{"compound": "KAuTe", "space_group": "Cmcm", "method": "r2SCAN+rVV10", "volume per atom [Å³/atom]": 35.8, "expt.": "KAuTe (P63/mmc): volume 30.36 Å³/atom (diffraction)"}